{"formula": "LiCaPbNbO6", "sg": "F-43m", "xc": "DFT (PBE)", "calculated E_g (direct) [eV]": 2.268}
{"formula": "orthorhombic ZnSiN2", "sg": "#33", "case": "+3% strain along the [010] axis, no transverse cell relaxation", "xc": "HSE06@PBE", "calculated E_g (direct) [eV]": 4.675}
{"formula": "Tl4Ga4SSe7", "sg": "#6", "xc": "HSEsol", "calculated E_g (direct) [eV]": 0.497}
{"formula": "NaLiBi2O6", "sg": "R3", "xc": "DFT (PBE)", "calculated E_g (direct) [eV]": 1.309}
{"formula": "CdSnGe2O7", "sg": "C2", "case": "+1% uniaxial strain along [100]", "xc": "DFT (PBEsol)", "calculated E_g (direct) [eV]": 1.966}
{"formula": "rutile MgF2", "sg": "#136", "case": "external pressure of 10 GPa", "xc": "HSE06@PBE", "calculated E_g (direct) [eV]": 9.989, "measured": "MgF2 (P42/mnm) at ambient pressure: band gap 12.2 eV"}
{"formula": "GeSnS4", "case": "nanosheet", "xc": "DFT (PBEsol)", "calculated E_g (direct) [eV]": 1.124}
{"formula": "SnSiO4", "sg": "#216", "case": "constrained to the TiSiO4 lattice", "xc": "hybrid DFT (HSE06)", "calculated E_g (direct) [eV]": 5.639}
{"formula": "B3NAs2", "sg": "Imm2", "xc": "GLLB-SC", "calculated E_g (direct) [eV]": 0.944}
{"formula": "LiScSTe", "sg": "#25", "case": "-2% biaxial strain parallel to (001)", "xc": "r²SCAN0", "remark": "doubtful: the step to a band edge, which was taken from another method's bands, may not hold here", "calculated E_g (direct) [eV]": 1.657}
{"formula": "Ga2AlSbAs2", "sg": "Imm2", "xc": "HSE06@PBE", "calculated E_g (direct) [eV]": 0.914}
{"formula": "Pb5HgS3Te3", "sg": "#156", "xc": "B3LYP", "calculated E_g (direct) [eV]": 1.522}
{"formula": "SnSi3C4", "sg": "P3m1", "case": "-3% biaxial strain in the (0001) plane", "xc": "GFN1-xTB (tight binding)", "calculated E_g (direct) [eV]": 2.259}
{"formula": "α-PbO2-type TiO2", "xc": "HSEsol", "calculated E_g (direct) [eV]": 4.247, "measured": "TiO2 (anatase, I41/amd): smallest direct gap 3.98 eV (experiment quoted from earlier work)"}
{"formula": "w-BN", "xc": "GFN1-xTB (tight binding)", "calculated E_g (direct) [eV]": 9.659, "measured": "BN (hexagonal (layered), P63/mmc): smallest direct gap 6.42 eV (film, 300 K, photocurrent excitation spectroscopy)"}
{"formula": "GeSiO4", "sg": "Cmmm", "xc": "PBE0@PBE", "calculated E_g (direct) [eV]": 5.886}
{"formula": "Pb2STe", "sg": "#166", "case": "+0.5% biaxial strain parallel to (11-20)", "xc": "TPSS", "calculated E_g (direct) [eV]": 0.555}
{"formula": "Mo2Se3Te", "sg": "#156", "case": "under uniaxial strain of -1% in the [11-20] direction", "xc": "PBE+D3(BJ)", "calculated E_g (direct) [eV]": 1.162, "measured": "Mo2Se3Te (alloy, P63/mmc): optical gap 1.42 eV (1 layer, photoluminescence peak)"}
{"formula": "AlBN2", "sg": "#187", "xc": "r²SCAN+rVV10", "calculated E_g (direct) [eV]": 2.890}
{"formula": "frankdicksonite (BaF2)", "xc": "hybrid DFT (HSE06)", "calculated E_g (direct) [eV]": 8.842, "measured": "smallest direct gap 11.0 eV (far-UV reflectance)"}
{"formula": "CsAuBr2Cl", "sg": "#8", "xc": "HSEsol", "remark": "doubtful: the step to a band edge, which was taken from another method's bands, may not hold here", "calculated E_g (direct) [eV]": 0.683}
{"formula": "SnSi2GeO8", "sg": "P1", "xc": "HSE06@PBE", "calculated E_g (direct) [eV]": 5.138}
{"formula": "KNaI2", "sg": "R-3m", "case": "-3% biaxial strain in the (0001) plane", "xc": "DFT (PBE)", "calculated E_g (direct) [eV]": 3.808}
{"formula": "zinc-blende GaAs", "case": "under uniaxial strain of -3% in the [111] direction", "xc": "PBE+D3(BJ)", "calculated E_g (direct) [eV]": 0.343, "measured": "unstrained GaAs (sphalerite, F-43m): band gap 1.43 eV (at Γ)"}
{"formula": "GeSe", "case": "nanosheet", "xc": "HSE06@PBE", "calculated E_g (direct) [eV]": 1.556}
{"formula": "tetragonal Ruddlesden-Popper Sr3Hf2O7", "sg": "I4/mmm", "case": "at 2.5 GPa", "xc": "DFT (PBEsol)", "calculated E_g (direct) [eV]": 3.890}
{"formula": "La2ScAlO6", "sg": "#123", "xc": "AM05", "calculated E_g (direct) [eV]": 2.864}
{"formula": "CdV2O6", "sg": "#225", "xc": "DFT (PBEsol)", "remark": "doubtful: the gap is so narrow that the bands may be crossed or inverted", "calculated E_g (direct) [eV]": 0.051}
{"formula": "Tl4SnS4", "sg": "#215", "xc": "GW (G0W0 from PBE)", "calculated E_g (direct) [eV]": 1.855, "measured": "Tl4SnS4 (P21/c): band gap 1.31 eV"}
{"formula": "MgGeN2", "sg": "#156", "xc": "DFT (LDA)", "calculated E_g (direct) [eV]": 0.382, "measured": "MgGeN2 (Pna21): band gap 4.28 eV (film, optical transmittance)"}
{"formula": "NaTaN2", "sg": "#166", "xc": "DFT (PBEsol)", "calculated E_g (direct) [eV]": 1.853}
{"formula": "Mo2Te3S", "case": "nanosheet", "xc": "DFT (r2SCAN)", "calculated E_g (direct) [eV]": 1.191}